First-principles data

Task: estimate the r²SCAN result for tetragonal ordered W0.5Mo0.5O3 in P4/nmm, No. 129 (-1% equibiaxial strain in (001)).
Answer: strain energy per atom 3.711 meV atom⁻¹ and average in-plane stress (tensile positive) -4.053 GPa

Task: estimate the rev-vdW-DF2 result for CaSnCl4 in P4/nmm (at 1 GPa).
Answer: V/N 24.5 Å^3/atom

Q: What does PET-MAD-S 1.6 (machine-learned potential) give for tetragonal ZrSiS in P4/nmm, No. 129 (under uniaxial strain of -0.8% in the [100] direction)?
A: The lowest Γ-point phonon frequency excluding acoustic modes (imaginary reported as negative) is 132.2 cm^-1.

Q: What does PET-MAD-S 1.6 (machine-learned potential) give for trigonal CdMg2SeTe2 in P3m1, No. 156?
A: The V/N is 31.6 Å^3/atom.

Task: estimate the PBE result for orthorhombic ScPb2TaO6 in Amm2, No. 38.
Answer: theoretical min. direct gap 2.937 eV

Q: What does LDA give for rhombohedral Sr2LaRuO6 in R-3, No. 148?
A: The highest spin magnetic moment among all atomic sites is 1.724 Bohr magnetons.

When Cs2AgBiCl6 (Fm-3m) is measured, the volume is 31.43 Å³/atom (293 K, diffraction).
Q: What does LAK give for cubic Cs2AgBiCl6?
A: The V/N is 32.3 Å^3/atom.

Task: estimate the PBE result for AuBiSSe in R3m.
Answer: DOS within ~0.2 eV of EF 0.164 states/eV per atom and ⟨vF⟩ 4.981 10⁵ m/s

Task: estimate the PBEsol result for cubic MnN in Fm-3m, No. 225 (remark: not the ground state; doubtful).
Answer: Young's modulus (Voigt–Reuss–Hill average) 393.6 GPa, elastic stiffness constant C11 499.1 GPa, elastic stiffness constant C12 128.6 GPa, Poisson's ratio from the Hill-averaged bulk and shear moduli 0.240 and longitudinal acoustic velocity (polycrystalline average) 8.178 km s⁻¹

Q: What does SevenNet-0 (machine-learned potential) give for orthorhombic Al3N2P in Imm2, No. 44?
A: The lowest Γ-point phonon frequency excluding acoustic modes (imaginary reported as negative) is 172.6 cm^-1.

Task: estimate the PBEsol result for Cd3ZnSe4 in Cm (+2% biaxial strain in the (010) plane, other dimensions held) (remark: doubtful).
Answer: strain energy per atom 7.100 meV atom⁻¹

Task: estimate the PBEsol result for monoclinic ZrSi3C2Ge2 in Cm, No. 8.
Answer: V/N 14.7 Å^3/atom

Q: What does PBE give for CoPdNi2Ge4 in Pm (remark: doubtful: it includes the strain energy of another functional's geometry)?
A: The formation energy per atom is -0.28 eV/atom.

Q: What does r²SCAN give for orthorhombic TaW in Cmme, No. 67 (+1% biaxial strain in (100), no Poisson relaxation)?
A: The mean NN distance is 2.755 Å, the distance from tantalum to the closest atom in its first coordination shell is 2.800 Å and the distance from Ta to its farthest first-shell neighbor is 3.351 Å.

Q: What does PBE give for trigonal VWSe2Te2 in P3m1, No. 156 (remark: doubtful: it includes the strain energy of another functional's geometry)?
A: The formation energy per atom is -0.36 eV/atom.

Q: What does PBEsol give for orthorhombic TiV2NbO8 in Pmmm, No. 47 (at 20 GPa)?
A: The V/N is 9.7 Å^3/atom.

Q: What does PBEsol give for rhombohedral ordered Hg0.2Zn0.8S in R3m, No. 160 (under +2.4% shear between [0001] and [11-20])?
A: The harmonic mean of the directional hole effective masses is 0.439 m₀, the strain energy per atom is 0.928 meV atom⁻¹ and the shear stress component is 0.613 GPa.

Q: What does r²SCAN give for tetragonal ordered Ge0.75Si0.25 in P-4m2, No. 115 (remark: without LO-TO splitting)?
A: The maximum zone-center phonon frequency (no LO-TO splitting) is 405 cm^-1.

Q: What does revPBE give for orthorhombic Hf2N2S in Immm, No. 71?
A: The V/N is 17.0 Å^3/atom.

Q: What does PBE+U give for LiGdF4 in Cmcm?
A: The magnetization M is 1.17 μB per atom.

As measured, unstrained Si3N4 (P63/m) has an electronic permittivity of 4.
Q: What does r²SCAN give for beta-Si3N4 in P63/m (-1.6% biaxial strain in the (0001) plane)?
A: The lowest Γ-point phonon frequency excluding acoustic modes (imaginary reported as negative) is 173.6 cm^-1 and the relative permittivity εr (electronic contribution, averaged over directions) is 3.983.

Q: What does PBE give for trigonal VWCO in P3m1, No. 156?
A: The V/N is 11.7 Å^3/atom.

Q: What does PBE give for cubic ordered Sn0.125Si0.875 in P-43m, No. 215 (+1% equibiaxial strain in (001))?
A: The V/N is 22.4 Å^3/atom.

As measured, unstrained Ti6BSi2 (P-62m) has a volume of 14.86 Å³/atom (diffraction).
Task: estimate the PBEsol result for hexagonal Ti6BSi2 in P-62m, No. 189 (-0.8% equibiaxial strain in (0001)).
Answer: V/N 14.1 Å^3/atom

Task: estimate the PBE result for tetragonal Ti2Fe4SnC in P4/mmm, No. 123.
Answer: V/N 12.0 Å^3/atom

Task: estimate the r²SCAN result for B1 CsF.
Answer: harmonic mean of the directional hole effective masses 2.002 m₀

Q: What does PBE give for MgZnO2 in R-3m (R-3m order with 38% unlike pairs)?
A: The density ρ is 5.107 g/cc, the mean NN distance is 2.136 Å, the unit-cell parameter a is 3.040 Å and the cell length c is 59.33 Å.

Task: estimate the MACE-MPA-0+D3(BJ) (machine-learned potential) result for monoclinic HfSi3O8 in C2, No. 5.
Answer: formation energy per atom -3.07 eV/atom

Task: estimate the PBE result for rhombohedral ordered Mg0.5Cd0.5S in R-3m, No. 166.
Answer: formation energy per atom -0.96 eV/atom

Task: estimate the PET-MAD-S 1.6 (machine-learned potential) result for MgO (under uniaxial strain of +1.5% in the [111] direction).
Answer: strain energy per atom 2.372 meV atom⁻¹ and uniaxial tensile stress (negative in compression) 5.385 GPa

Task: estimate the PBEsol result for CoTa2O6 in P42/mnm.
Answer: formation energy per atom -2.43 eV/atom

Q: What does r2SCAN+rVV10 give for cubic Mo6PtAl in Pm-3, No. 200 (remark: doubtful: it includes the strain energy of another functional's geometry)?
A: The formation energy per atom is -0.19 eV/atom.